Computed values

DFT-r2SCAN gives O3Pb2 (P2_1/c, No. 14) a theoretical direct band gap with SOC of 1.51 eV. r²SCAN+rVV10 gives S3SnZr (Pnma, No. 62) a theoretical direct band gap with SOC of 1.13 eV. As measured, it has a band gap of 1.21 eV (powder, optical measurement). DFT-r2SCAN gives AgCuHgSe4Si (I-4, No. 82) a theoretical direct band gap with SOC of 0.13 eV. DFT-r2SCAN predicts that CuLaSTe (P2_1/c, No. 14) has a theoretical direct band gap with SOC of 0.54 eV. DFT-r2SCAN gives Ag4HgSi2S7 (Cc) a theoretical direct band gap with SOC of 1.60 eV. r²SCAN+rVV10 predicts that 12R-I2Pb has a theoretical direct band gap with SOC of 1.74 eV. When I2Pb (P-3m1) is measured, the band gap is 2.55 eV (a direct gap, at about 4 K, from the exciton series). r²SCAN+rVV10 predicts that BrCs2I3Pb (I4mm, No. 107) has a theoretical direct band gap with SOC of 1.24 eV. r²SCAN+rVV10 predicts that BiCl6Y (C2, No. 5) has a theoretical direct band gap with SOC of 3.37 eV. r²SCAN+rVV10 gives ILuSe (Pmmn, No. 59) a theoretical direct band gap with SOC of 2.24 eV. r²SCAN+rVV10 gives ordered W0.5Mo0.5Se2 (P-6m2, No. 187) a theoretical direct band gap with SOC of 1.12 eV. Experiment gives W0.5Mo0.5Se2 (alloy, P63/mmc) a smallest direct gap of 1.56 eV (optical absorption at room temperature). DFT-r2SCAN gives Cu2HgS4Si (Pmn2_1, No. 31) a theoretical direct band gap with SOC of 0.73 eV. DFT-r2SCAN gives RhSbS (P213) a theoretical direct band gap with SOC of 1.33 eV. DFT-r2SCAN predicts that RuSnTe (P2_1/c, No. 14) has a theoretical direct band gap with SOC of 0.37 eV. DFT-r2SCAN predicts that FO4Sb3 (P2_1/c, No. 14) has a theoretical direct band gap with SOC of 3.30 eV. r²SCAN+rVV10 predicts that GeSb4S7 (P21/m) has a theoretical direct band gap with SOC of 1.31 eV. r²SCAN+rVV10 predicts that AgCl6Pa (C2/m, No. 12) has a theoretical direct band gap with SOC of 1.43 eV. r²SCAN+rVV10 gives Cl8Cu2NaPa (P-1, No. 2) a theoretical direct band gap with SOC of 0.54 eV. r²SCAN+rVV10 gives ordered CdTe0.75Se0.25 (Pmm2, No. 25) a theoretical direct band gap with SOC of 0.77 eV. r²SCAN+rVV10 predicts that O2Pt (Cmce, No. 64) has a theoretical direct band gap with SOC of 2.12 eV. DFT-r2SCAN gives schafarzikite-type O4Sb2Zn a theoretical direct band gap with SOC of 3.04 eV. r²SCAN+rVV10 gives BiAlCl6 (P21/c) a theoretical direct band gap with SOC of 3.51 eV. r²SCAN+rVV10 predicts that Br6Li2Po (P-31m, No. 162) has a theoretical direct band gap with SOC of 1.81 eV. DFT-r2SCAN gives In2O5Sn (Cmcm, No. 63) a theoretical direct band gap with SOC of 2.07 eV. DFT-r2SCAN predicts that HfGeO4 (I41/a) has a theoretical direct band gap with SOC of 5.13 eV.